{"formula": "KLi2As", "sg": "P63/mmc", "xc": "r²SCAN", "volume [Å³ per atom]": 24.0}
{"formula": "NaLaSiSe4", "sg": "I-4", "xc": "r²SCAN+rVV10", "volume [Å³ per atom]": 26.0}
{"formula": "BaPt", "sg": "Pm-3m", "xc": "GGA-PBE", "volume [Å³ per atom]": 28.5, "measured": "BaPt (P63/mmc): volume 30.01 Å³/atom (293 K, diffraction)"}
{"formula": "Tb2ThNi2", "sg": "C2/m", "xc": "BEEF-vdW", "volume [Å³ per atom]": 23.7}